At the PW91 level, rhombohedral K₂TaNbO₆ (No. 160) shows a calculated band gap of 1.95 eV. As measured, KTa0.5Nb0.5O3 (alloy) has a band gap of 3.6 eV.
According to rigid-ion Morse (force field), MgZnO2 (C2/m) (+3% biaxial strain in the (001) plane) has a volume of 9.7 Å³ per atom.
At the PBEsol level, trigonal InB₂AlN₄ (No. 156) (remark: doubtful) shows a mean electronic relative permittivity of 6.433.
At the r²SCAN level, orthorhombic Sn₃GeO₈ (No. 71) shows an electron effective mass of 0.22 electron masses.
According to GW (G₀W₀@PBE), trigonal InGaAl₂O₆ (No. 164) has a calculated band gap of 4.57 eV.
According to SevenNet-0 (machine-learned potential), orthorhombic cupric oxide (No. 64) (remark: doubtful: it includes the strain energy of another functional's geometry) has a formation energy of -0.48 eV per atom. Measurements on CuO (monoclinic, C2/c) find a formation enthalpy of -157.3 kJ/mol.
According to LDA, orthorhombic YAlGe (No. 63) has a volume of 19.2 Å³ per atom. Measurements on it find a volume of 20.31 Å³/atom (diffraction).
At the r2SCAN+rVV10 level, tetragonal ScPb₂SbO₆ (No. 123) ((100)-plane biaxial strain: +3.6%) shows a volume of 13.9 Å³ per atom.
At the PW91 level, KMgBi (P4/nmm) shows a calculated smallest direct gap of 0.402 eV. In the lab, it shows a band gap of 0.02 eV (single crystal, 5.2 K, scanning tunnelling spectroscopy).
At the PBE level, Ti2CS (P63/mmc) (at 2 GPa) shows a lattice constant a of 3.192 Å, a lattice constant c of 11.22 Å, a density of 4.689 g/cm³, a mean distance to the nearest neighbour of 2.241 Å, a shortest distance from S to its first shell of neighbours of 2.501 Å and a longest distance from S to its first shell of neighbours of 2.501 Å. As measured, Ti2CS (211 MAX phase, P63/mmc) at ambient pressure has a density of 4.62 g/cm³. As measured, Ti2CS (P63/mmc) at ambient pressure has a = 3.208, c = 11.21 Å (powder, 298 K, synchrotron X-ray diffraction).
At the PET-OMat-S (machine-learned potential) level, orthorhombic Co₄HfTiSi₄ (No. 65) (remark: without LO-TO splitting) shows a highest zone-center phonon of 517 cm⁻¹.
At the optB88-vdW level, HgZn3Se2Te2 (Pmm2) (-0.5% biaxial strain in the (001) plane) shows a calculated band gap of 0.36 eV.